First-principles data

CaMgCl4 in C2/m, monoclinic, uniaxial [010] strain of +2%; PBE+D3; atomic volume: 25.5 Å³/atom
InGaPAs in Cm, monoclinic, uniaxial [010] strain of -0.75%; PET-OMAD-S (machine-learned potential); atomic volume: 23.9 Å³/atom
LiPtIn2 in Fm-3m, cubic; LDA+SOC; atomic volume: 16.8 Å³/atom
In2GaAs2Sb in Imm2; DFT (LDA); atomic volume: 27.6 Å³/atom
TaAs in I41md, +1.6% biaxial strain in the (001) plane; DFT (PBE); atomic volume: 17.9 Å³/atom
Al4P3As in Amm2, +1.2% uniaxial strain along [010]; PET-OMAD-S+D3(BJ) (machine-learned potential); atomic volume: 20.6 Å³/atom
GaInP2 in P3m1, trigonal; GFN1-xTB (tight binding); atomic volume: 24.1 Å³/atom
TaSbO5 in Amm2, orthorhombic; MACE-MPA-0 (machine-learned potential); atomic volume: 14.2 Å³/atom
Cu2NI in I-4m2, at 4 GPa; DFT (LDA); atomic volume: 18.0 Å³/atom
rock-salt NbC in Fm-3m; DFT (PBE); atomic volume: 11.4 Å³/atom [observed: volume = 11.16 Å³/atom (diffraction)]
LaBrCl2 in Pm, monoclinic, uniaxial [100] strain of -3%; DFT (PBE); atomic volume: 28.6 Å³/atom
GaB3N3As in Cm, monoclinic; DFT (LDA); atomic volume: 11.6 Å³/atom
CoFe in C2/c, monoclinic; DFT (PBE); atomic volume: 11.4 Å³/atom [observed: CoFe (Pm-3m): volume = 11.66 Å³/atom (diffraction)]
Ge2ZrTiO6 in I4mm; DFT (PBEsol); atomic volume: 13.2 Å³/atom
Ag2Co2AlGaO6 in Pmm2, orthorhombic; DFT (PBE) (remark: not the ground state); atomic volume: 11.7 Å³/atom
wurtzite GaAs in P63mc; GFN1-xTB (tight binding); atomic volume: 24.1 Å³/atom [observed: GaAs (F-43m): volume = 22.59 Å³/atom (diffraction)]